Within SevenNet-0 (machine-learned potential), HfZrGe2O8 (I-4, tetragonal) is found to have a bulk modulus of 208 GPa.
Fe3Zn (Pm-3m, cubic) (on the lattice of Fe3Ag) was studied in DFT-PBEsol, where its bulk modulus equals 118 GPa.
Within DFT-PBEsol, Li3Hg (Fm-3m, cubic) is found to have a bulk modulus of 28 GPa.
Within DFT-PBE, rock-salt ZrC (Fm-3m) is found to have a bulk modulus of 223 GPa. When ZrC (Fm-3m) is measured, the bulk modulus is 214.2 GPa (NaCl type (B1), 298 K, porous sample, density 6.118 g/cm3).
Within DFT (LDA), GaB3N2P2 (P-6m2) is found to have a bulk modulus of 89 GPa.
Al3NP2 (I-4m2, tetragonal) was studied in DFT-r2SCAN, where its bulk modulus equals 115 GPa.
InBPAs (Pmm2, orthorhombic) was studied in DFT-PBE, where its bulk modulus equals 82 GPa.
Within PET-OMat-S (machine-learned potential), Ti2TaMoCo8 (P3m1, trigonal) is found to have a bulk modulus of 185 GPa.
Cd2SeTe (R3m, rhombohedral) was studied in SevenNet-l3i5 (machine-learned potential), where its bulk modulus equals 37 GPa.
Within PBE+D3(BJ), cubic cadmium(II) selenide (F-43m, cubic) is found to have a bulk modulus of 51 GPa. In experiments on CdSe (P63mc), the bulk modulus is 53 GPa.
Na2CaZrO4 (P-1, triclinic) was studied in MACE-MPA-0+D3(BJ) (machine-learned potential), where its bulk modulus equals 89 GPa.
Within MACE-MPA-0 (machine-learned potential), magnesium manganese(III) oxide (Fddd, orthorhombic) (remark: doubtful) is found to have a bulk modulus of 134 GPa. In the lab, MgMn2O4 (tetragonal spinel, I41/amd) shows a bulk modulus of 156 GPa (high-pressure synchrotron powder XRD).